With PBEsol+U, we obtain for CdHgS2 (P3m1) a theoretical smallest direct gap of 0.158 eV.

Calculations on zinc silicon nitride (R3m) (-1.5% biaxial strain parallel to (0001)) with DFT-PBEsol yield a theoretical smallest direct gap of 0.842 eV.

Measurements on YPtSb (F-43m) at ambient pressure find a band gap of 0.16 eV (high-temperature resistivity). Calculations on yttrium platinum antimonide (F-43m) (under an applied pressure of 1 GPa) with HSE06@PBE yield a theoretical smallest direct gap of 1.018 eV.

With DFT-r2SCAN, we obtain for Al2BAs3 (I-4m2) (-1% biaxial strain in the (110) plane) a theoretical smallest direct gap of 1.064 eV.